DFT results

[TM] hcp elemental iron: density of states within about 0.2 eV of the Fermi energy = 1.203 states/eV per atom, mean Fermi velocity ⟨vF⟩ = 3.586 10⁵ m/s
[HSE06+D3] arsenic(III) selenide (As2Se3) [C2/m], at 4.5 GPa: theoretical electronic band gap = 0.75 eV; vs measured: As2Se3 (amorphous) at ambient pressure: optical gap 1.76 eV (Tauc plot)
[PBEsol] NpNi2Si2 [I4/mmm], +1.5% biaxial strain in the (110) plane (remark: doubtful: the average over energy may be far from the value at the Fermi level itself, and can even change the other way): density of states within about 0.4 eV of the Fermi energy = 1.665 states/eV per atom
[rev-vdW-DF2] Ba3Ag2P4 [C2/m] (remark: doubtful): density of states within about 0.2 eV of the Fermi energy = 0.326 states/eV per atom
[HSE06] wolframite-type nickel(II) molybdate, -3% biaxial strain in the (001) plane: volume = 10.2 Å^3/atom
[PBEsol] MgZr8 [P6/mmm]: lowest zone-center optical phonon frequency (negative if imaginary) = 73.75 cm-1
[HSE06] Pb7STe6 [R-3m]: theoretical electronic band gap = 1.07 eV
[BEEF-vdW] SnIrSSe3 [Pm]: ΔHf = -0.32 eV atom⁻¹
[LDA] Hg3Bi2S2Cl8 [C2/m], -0.8% biaxial strain in the (100) plane: theoretical direct band gap = 2.903 eV; vs measured: unstrained Hg3Bi2S2Cl8 (C2/m): band gap 3.26 eV (optical measurement)
[PBEsol] Mo3Rh2Cu3 [R32]: bulk modulus K = 226 GPa
[MACE-MPA-0 (machine-learned potential)] lead(IV) oxide (PbO2) [I41/amd]: volume = 16.6 Å^3/atom; vs measured: PbO2 (P42/mnm): volume 13.87 Å³/atom (diffraction)
[PET-MAD-S 1.6 (machine-learned potential)] SnPb5Se5Te [P3m1]: lowest zone-center optical phonon frequency (negative if imaginary) = 17.05 cm-1
[HLE17] CrAu7 [P4/mmm]: net magnetization = 0.59 μ_B/atom
[rVV10] C12H16CdN2O8 [C2/m]: ΔHf = -0.59 eV atom⁻¹
[PBEsol] L12 trinickel aluminide, -0.8% uniaxial strain along [111]: cell parameter a = 3.514 angstrom, D_calc = 7.773 g/cm³, average nearest-neighbor distance ⟨dNN⟩ = 2.477 angstrom, minimum first-shell distance around Ni = 2.477 angstrom, longest Ni bond length in the first coordination shell = 2.493 angstrom, average lateral strain = 0.174 %; vs measured: unstrained Ni3Al (L12, Pm-3m): a = 3.56 Å (no ternary addition); unstrained Ni3Al (Pm-3m): density 7.25 g/cm³
[r2SCAN+SOC] LaMnGe [P4/nmm], +1% uniaxial strain along [001]: net magnetization = 1.03 μ_B/atom
[HSE06] GeTe2 [Pa-3], on the lattice of PbTe2: theoretical electronic band gap = 0.74 eV; vs measured: GeTe2 (phase not stated): optical gap 0.82 eV (film, annealed at 100 °C, partly crystallised, Tauc plot)
[r2SCAN] Ge5Si3 [P-4m2]: bulk modulus K = 83 GPa
[LDA] NpRh2Ge2 [I4/mmm]: net magnetization = 0.81 μ_B/atom
[BEEF-vdW] Y4AuAl3 [Pmm2]: ΔHf = -0.51 eV atom⁻¹
[r2SCAN] TaNi6Cd [P4/mmm]: theoretical electronic band gap = 0.00 eV
[LDA] calcium dihydride (CaH2) [Fm-3m], started as Pbcn: volume = 12.4 Å^3/atom; vs measured: CaH2 (Pnma): volume 12.23 Å³/atom (293 K, diffraction)
[CHGNet 0.3.0 (machine-learned potential)] SnGe4Te5 [Cm], +1% uniaxial strain along [100]: volume = 28.3 Å^3/atom
[LDA] γ-molybdenum monocarbide [P-6m2]: volume = 10.0 Å^3/atom